First-principles data

Ni3Sn4 (space group C2/m, No. 12) (at a pressure of 10 GPa) was studied in DFT-LDA, where its electronic density of states near the Fermi level (within about 0.2 eV) equals 0.362 states/eV per atom.
Within DFT (PBEsol), V3NbC2N2 (space group Pmm2, No. 25) is found to have an electronic density of states near the Fermi level (within about 0.2 eV) of 0.663 states/eV per atom, a spin polarization P close to the Fermi level of 1.77 %, a shear modulus (VRH average) of 186.1 GPa, a Hill-averaged Young's modulus of 467.1 GPa, a largest local magnetic moment (spin contribution) of 0.071 μ_B and a ν_H of 0.255.
CaSn2Te3 (space group P-3m1, No. 164) was studied in WC, where its calculated electronic band gap equals 0.54 eV.
Within PBEsol+DMFT, Rh2Cu3 (space group R-3m) (on the lattice of Au2Cu3) is found to have a calculated electronic band gap of 0.00 eV.
LaLuCu2O2Se2 (space group P4mm) (+2% biaxial strain in the (100) plane, other dimensions held) was studied in r2SCAN meta-GGA (remark: without LO-TO splitting), where its maximum zone-center phonon frequency (no LO-TO splitting) equals 480 cm-1.
Li2ZnScInSe4S (space group Cm, No. 8) was studied in r2SCAN meta-GGA, where its static ε_r equals 8.5.
TaSi2 (space group Cmcm) was studied in rev-vdW-DF2, where its average volume per atom equals 15.2 Å3/atom. As measured, TaSi2 (P6422) has a volume of 14.47 Å³/atom (diffraction).
Within WC, rock-salt AlN (under biaxial strain of -1.2% in the (001) plane) is found to have an average volume per atom of 8.2 Å3/atom. In experiments on unstrained AlN (P63mc), the volume is 10.43 Å³/atom (diffraction).